When ZnMn2O4 (I41/amd) is measured, the volume is 10.80 Å³/atom (diffraction). revTPSS predicts that ZnMn2O4 (space group I41/amd) has a volume of 10.8 Å3/atom.
Measurements on Co2VGa (Fm-3m) find a volume of 12.08 Å³/atom (diffraction). GGA-PBE predicts that Heusler Co2VGa has a volume of 12.0 Å3/atom.
Experiment gives Sr2TiO4 (I4/mmm) a volume of 13.58 Å³/atom (diffraction). PET-OMat (a learned potential that was trained on PBE), at its own relaxed structure and not DFT's predicts that Ruddlesden-Popper Sr2TiO4 (space group I4/mmm) has a volume of 13.9 Å3/atom.
r²SCAN gives tetragonal Li2PbGeS4 (space group I-42m, no. 121) a volume of 20.9 Å3/atom.